Compound  Space group  Case  Functional  Remark  Result  lab value
Lu2Ba2O5  #123  under 4 GPa pressure  r2SCAN meta-GGA  -  lowest zone-center optical phonon frequency (negative if imaginary) 41.85 cm⁻¹; orientationally averaged electronic relative permittivity ε_r,∞ 4.077; mean long-wavelength refractive index 2.019; birefringence (n_e − n_o) 0.038  -
AgGdO  #129  -  MACE-MPA-0 (machine-learned potential)  -  atomic volume 19.4 Å³ per atom  -
TaZrWSi6  Fmm2  -  DFT (PBEsol)  -  density of states N(E) averaged over approximately E_F ± 0.2 eV 0.229 states/eV per atom; Voigt–Reuss–Hill shear modulus 139.3 GPa; VRH-averaged elastic modulus E 332.9 GPa; ν (Hill average) 0.195; isotropic aggregate V_P 6.826 km s⁻¹; polycrystalline transverse sound velocity 4.201 km s⁻¹  -
MgSrOTe  #186  -  SevenNet-l3i5 (machine-learned potential)  -  enthalpy of formation -1.88 eV per atom  -
Ga2Cu3ScO6  #164  -  PET-MAD-S 1.6 (machine-learned potential)  -  Voigt–Reuss–Hill shear modulus 58.84 GPa; VRH-averaged elastic modulus E 157.3 GPa; C11 232.3 GPa; C12 86.56 GPa; C13 102.6 GPa; C33 467.1 GPa  -
Ru2WNbTa2  #65  [001] axis strained uniaxially by -1.5%  r2SCAN-L  -  calculated E_g 0.00 eV  -
In2Co3Ge  #65  -  rev-vdW-DF2  -  calculated E_g 0.00 eV  -
Co2MnY2  #71  -  DFT-LDA  -  total magnetic moment per atom 0.49 μB/atom  -
IrHfLiGe  #216  +3% [001]/[110] shear strain  DFT (PBEsol)  without LO-TO splitting  highest-frequency Γ mode without LO–TO splitting 418 cm⁻¹  -
SrHfO3 (strontium hafnium oxide)  #63  +3% biaxial strain parallel to (001)  optB88-vdW  -  atomic volume 14.3 Å³ per atom  -
SrAlB2O6  R-3  -  r2SCAN meta-GGA  -  lowest zone-center optical phonon frequency (negative if imaginary) 100.2 cm⁻¹  -
Ga2Al2Te5S  Cm  -  DFT-LDA  -  m_h* (harmonic average over directions) 0.366 m_e  -
B2PSb  #26  -  HSE06 hybrid DFT  -  calculated E_g 0.89 eV  -
TiCuP2  #129  lattice parameters set to CuZrP2 values  MS2  doubtful: the average over energy may be far from the value at the Fermi level itself, and can even change the other way  density of states N(E) averaged over approximately E_F ± 0.2 eV 0.382 states/eV per atom  -
Al5Ir  #47  -  DFT (PBEsol)  -  lowest zone-center optical phonon frequency (negative if imaginary) 110.5 cm⁻¹  -
Ti2Pt2NiCuAl2  P-4m2  at 2.5 GPa  PET-OMat-S (machine-learned potential)  -  atomic volume 14.2 Å³ per atom  -
KSrRhF6  P312  -  r2SCAN+SOC  -  atomic volume 16.6 Å³ per atom  -
ordered Mg0.25Cd0.5Zn0.25Se  #111  -  PET-OMAD-S (machine-learned potential)  -  enthalpy of formation -0.74 eV per atom  -
PbGe2Te3  #8  -2% biaxial strain parallel to (001)  r2SCAN meta-GGA  -  a-axis length 7.962 Å; unit-cell parameter b 12.74 Å; cell parameter along the c axis 4.673 Å; volumetric mass density 6.359 g/cm3; mean nearest-neighbour (NN) spacing 2.867 Å; d_min(Te–first shell) 2.811 Å  -
4H-germanium  -  +3.6% biaxial strain parallel to (11-20)  DFT (PBEsol)  -  elastic strain energy 26.86 meV/atom; ⟨σ_∥⟩ (tension positive) 4.564 GPa  -
α-bismuth sesquioxide  #14  +0.8% biaxial strain parallel to (001)  DFT (PBEsol)  -  low-frequency dielectric constant 34.4  unstrained Bi2O3 (P21/c): static permittivity 18.2 (298 K, at 2 MHz)
Li2Ca2SbBi  #187  -  SG4  -  B_0 37 GPa  -
Pd2RhSc  #123  -  DFT (PBEsol)  -  lowest zone-center optical phonon frequency (negative if imaginary) 141.5 cm⁻¹  -
RuAlO4  P21/c  -  r2SCAN meta-GGA  doubtful  enthalpy of formation -1.96 eV per atom  -
Rh2CdZn3  Cmmm  -  revTPSS  doubtful: it includes the strain energy of another functional's geometry  enthalpy of formation -0.29 eV per atom  -
Ta2Ti3CN4  P-6m2  -  DFT (PBEsol)  -  total magnetic moment per atom 0.12 μB/atom  -
CuGdO2  #194  -2% biaxial strain parallel to (0001)  DFT (PBEsol)  -  maximum spin magnetic moment on a single atom 6.836 Bohr magnetons; elastic strain energy 7.398 meV/atom; ⟨σ_∥⟩ (tension positive) -3.852 GPa  -
UNa3O4  #139  -  MACE-MPA-0 (machine-learned potential)  -  atomic volume 14.0 Å³ per atom  -
SrSnO3 (strontium tin oxide)  #63  [100] axis strained uniaxially by -1.6%  PBEsol+D3  -  elastic strain energy 3.192 meV/atom; stress along the uniaxial loading direction (positive for tension) -4.837 GPa  -
Er2O2S  P-3m1  -  DFT (PBEsol)  -  enthalpy of formation -3.06 eV per atom  -
RhV  #65  +4.5% biaxial strain parallel to (100)  HISS  -  atomic volume 13.9 Å³ per atom  unstrained RhV (P4/mmm): volume 13.58 Å³/atom (diffraction)
1T-palladium diselenide  #164  under 15 GPa pressure  rev-vdW-DF2  -  lowest zone-center optical phonon frequency (negative if imaginary) 127.0 cm⁻¹  -